{"compound": "inverse Heusler Mn2CoGa", "space_group": "F-43m", "system": "Mo substituting for Mn (next to 4 Co and 4 Mn), 1 in 16", "method": "DFT-r2SCAN", "D(E) averaged from about 0.4 eV below to about 0.4 eV above EF [states/eV per atom]": 0.384, "spin polarization near the Fermi level [%]": 18.73, "net magnetic moment of the simulation cell (spin only) [μB]": 63, "highest spin magnetic moment among all atomic sites [μB]": 3.803}
{"compound": "NiPd3Au3In2", "space_group": "Cm", "method": "MACE-MPA-0 (machine-learned potential)", "polycrystalline transverse sound velocity [km s⁻¹]": 1.556, "Debye temperature ΘD from the average sound velocity [K]": 204.1}
{"compound": "Ag2InSe2S", "space_group": "Cc", "method": "DFT-PBEsol", "computed band gap [eV]": 0.00}
{"compound": "InGa6P7", "space_group": "R3", "system": "neutral P on the Ga site (site 1 of 2), 28 atoms/cell", "method": "TPSSh", "computed largest energy gap near the Fermi level [eV]": 0.915, "computed HOMO-LUMO gap [eV]": 0.771}
{"compound": "BaPtTe", "space_group": "P63/mmc", "system": "neutral interstitial O atom, 24 atoms/cell", "method": "DFT-HSE06", "remark": "doubtful", "net magnetic moment of the simulation cell (spin only) [μB]": 0.247, "highest spin magnetic moment among all atomic sites [μB]": 0.020}
{"compound": "WC-type RuB", "system": "(11-20) face, film thickness 8.5 Å", "method": "SevenNet-0 (machine-learned potential)", "surface energy σ [J/m²]": 2.42}
{"compound": "AgInHfS3", "space_group": "Cmcm", "system": "(110) face, film thickness 3.5 Å", "method": "DFT-r2SCAN", "surface energy σ [J/m²]": 0.82}
{"compound": "GaCuO2", "space_group": "Cmcm", "method": "DFT-r2SCAN", "volume per atom [Å³/atom]": 11.0, "lab value": "GaCuO2 (R-3m): volume = 11.32 Å³/atom (diffraction)"}
{"compound": "BaCaZnIn", "space_group": "F-43m", "method": "r2SCAN+SOC", "D(E) averaged from about 0.4 eV below to about 0.4 eV above EF [states/eV per atom]": 0.697}
{"compound": "LaCO", "space_group": "C2/m", "system": "(010) face, film thickness 7.9 Å", "method": "r2SCAN+D4", "computed direct band gap [eV]": 3.373}
{"compound": "Zr3IrRh2Zn3", "space_group": "P31m", "method": "BLYP", "D(E) averaged from about 0.4 eV below to about 0.4 eV above EF [states/eV per atom]": 0.721}
{"compound": "La4Au3Ag", "space_group": "Pm", "system": "Ba substituting for La (site 4 of 4), 1 in 16", "method": "DFT-r2SCAN", "D(E) averaged from about 0.4 eV below to about 0.4 eV above EF [states/eV per atom]": 0.832}
{"compound": "Pb2Sn2SeTe3", "space_group": "R-3m", "system": "(10-10) surface, 5.1 Å film", "method": "DFT-r2SCAN", "conduction band minimum below the vacuum level [eV]": 4.07}
{"compound": "AsTe2", "space_group": "P-3m1", "system": "(10-10) face, film thickness 14.3 Å", "method": "PET-OMat-S (machine-learned potential)", "surface energy σ [J/m²]": 0.18}
{"compound": "Sr2Hf3S8", "space_group": "C2/m", "system": "F dopant on a S site (site 1 of 3), on 1 of 16 sublattice sites", "method": "DFT-HSE06", "substitution energy [eV]": -1.02}
{"compound": "K3NbO2Se2", "space_group": "Fmm2", "method": "DFT-HSE06", "volume per atom [Å³/atom]": 30.4}
{"compound": "Ga2SiSe", "space_group": "I-42d", "method": "AM05", "remark": "doubtful: it includes the strain energy of another functional's geometry", "heat of formation [eV atom⁻¹]": -0.23}
{"compound": "Hf2ZrCoCu2Al3", "space_group": "Amm2", "system": "(010) face, film thickness 11.1 Å", "method": "DFT-HSE06", "work function φ [eV]": 3.48}
{"compound": "Y2Pt9Ag", "space_group": "P4/mmm", "system": "neutral Pt on the Y site, 24-atom supercell, referenced to the pure elements", "method": "DFT-r2SCAN", "remark": "doubtful", "E_form [eV]": 4.53}
{"compound": "NiAl2", "space_group": "Immm", "system": "(100) face, film thickness 7.8 Å", "method": "DFT-PBEsol", "surface energy σ [J/m²]": 1.64}
{"compound": "AuCuSn2", "space_group": "P-3m1", "system": "(10-10) face, film thickness 7.3 Å", "method": "HSEsol", "remark": "doubtful: it includes the strain energy of another functional's geometry", "surface energy σ [J/m²]": 0.82}
{"compound": "Zr3ZnP", "space_group": "Cmcm", "method": "DFT-PBEsol", "heat of formation [eV atom⁻¹]": -0.71}
{"compound": "β-BaV2P4O14", "system": "Sn dopant on a vanadium site, on 1 of 4 sublattice sites", "method": "DFT-PBEsol", "length of lattice vector a [Å]": 6.230, "lattice constant b [Å]": 6.294, "unit-cell parameter c [Å]": 7.909, "mean distance between the dopant and its 6 nearest neighbours [Å]": 2.047, "lattice volume change on a per-atom basis [%]": 1.644}
{"compound": "Zr2PdAl2", "space_group": "P4/mbm", "method": "DFT-PBEsol", "remark": "doubtful: the cell is unstable against strain in DFT", "C11 [GPa]": 14.19, "C12 [GPa]": 288.9, "C13 [GPa]": 90.01, "C33 [GPa]": 186.1, "C44 [GPa]": 97.49}